DFT results

trigonal Sn₅As₆ (P-3m1, No. 164) by r2SCAN => shear modulus 23 GPa, Young's modulus 57 GPa
rhombohedral Ba₂SnB₆O₁₂ (R-3, No. 148) by r2SCAN => shear modulus 21 GPa, Young's modulus 54 GPa
Sr2TaO4Cl (Pbcm) by HSE06 => calculated least direct gap 5.81 eV, calculated band gap with spin-orbit coupling 5.79 eV
tetragonal OsPt₃Si₂(210) surface (P-4m2, No. 115) by r2SCAN => surface energy 2.11 J/m2
Sb2O3 (P21/c) by HSE06 => calculated least direct gap 3.88 eV, calculated band gap with spin-orbit coupling 3.79 eV; vs experiment: Sb2O3 (Pccn): optical gap 3.32 eV (taking the transition as direct, at an unstated temperature, by diffuse reflectance, on a powder); Sb2O3 (senarmontite, Fd-3m): band gap 4.2 eV
triclinic GdAg₂₄InRh₆F₄₈ (P-1, No. 2) by HSE06 => calculated band gap 2.72 eV
tetragonal Ti₂Co₂SnTe (P-4m2, No. 115) by r²SCAN+rVV10 => shear modulus 82 GPa, Young's modulus 210 GPa
CsCl-type rhodium aluminide by r²SCAN, with the LDA for the positron => positron lifetime in the perfect crystal 104 ps
rhombohedral ScZr₃C₃N (R3m, No. 160) by r2SCAN => net magnetic moment 0.00 μB/atom
Zn2Ga2S5 (P1), Zn on Ga's site by r²SCAN, against HSE06's band edges => defect's acceptor level, above the valence-band top 0.65 eV, defect's deepest level, from the nearer band edge 0.65 eV
orthorhombic Mg₃CdV₄F₁₆ (Immm, No. 71) by r²SCAN+U => shear modulus 34 GPa, Young's modulus 92 GPa
MgSn2F9 (P-1) by r2SCAN => formation energy -2.96 eV/atom